According to r2SCAN meta-GGA, rhombohedral Ga4 P1 Sb3 [R3m, No. 160] has a heat of formation of -0.24 eV per atom. At the GGA-PBEsol level, cubic Co3 Ru1 Sr8 [Pm-3m, No. 221] shows a heat of formation of 0.57 eV per atom. According to r2SCAN+SOC, orthorhombic C1 N1 Ti2 [Pmmn, No. 59] has a volume of 9.8 Å³/atom. According to r2SCAN meta-GGA, beta-Co2As2O7 (at 5 GPa) has a volume of 11.4 Å³/atom. Experiment gives Co2As2O7 (P-1) at ambient pressure a volume of 11.81 Å³/atom (295 K, diffraction). At the optB88-vdW level, AuI [C2/m] shows a lowest zone-center optical phonon frequency (negative if imaginary) of 32.07 cm-1. At the WC level, trigonal Mn2 Ni9 Sn1 [P-3m1, No. 164] shows a magnetic moment of 0.83 μ_B/atom. According to GGA-PBEsol, tetragonal Ba1 N2 Ti1 [P4/nmm, No. 129] (remark: doubtful) has a direction-averaged hole mass mh (harmonic mean) of 0.869 m₀. At the r2SCAN+D3(BJ)-ATM level, MgY2HfO6 [R-3] shows a volume of 12.4 Å³/atom. At the r2SCAN+D3(BJ) level, tetragonal In1 O4 Ta1 [I41/a, No. 88] (on the lattice of BiTaO4) shows a calculated Eg of 2.80 eV. At the r2SCAN meta-GGA level, trigonal Mg2 Se1 Te1 [P3m1, No. 156] (-0.5% biaxial strain in the (0001) plane) shows a calculated direct band gap of 2.388 eV. According to rev-vdW-DF2, trigonal C3 Nb1 Ta3 W2 [P3m1, No. 156] has a volume of 13.3 Å³/atom. According to HSE06 hybrid DFT, hexagonal Br3 Cs1 Mg1 [P63/mmc, No. 194] has a calculated direct band gap of 5.329 eV. At the HISS level, Sc4HfTiIn6 [I4/mmm] shows a volume of 21.6 Å³/atom. At the GGA-PBEsol level, cubic Ba1 Lu2 O4 [Fd-3m, No. 227] shows a static relative permittivity of 16.7. At the PBEsol+D3(BJ) level, cubic Be1 Te4 Zn3 [P-43m, No. 215] (+1.5% biaxial strain in the (111) plane) shows a ΔE vs. the undeformed cell of 4.213 meV atom⁻¹ and an average in-plane normal stress (+ tensile, − compressive) of 1.726 GPa. According to r2SCAN meta-GGA, SrLa2Ga3 [P4/mmm] has a DOS within ~0.2 eV of EF of 0.572 states/eV per atom.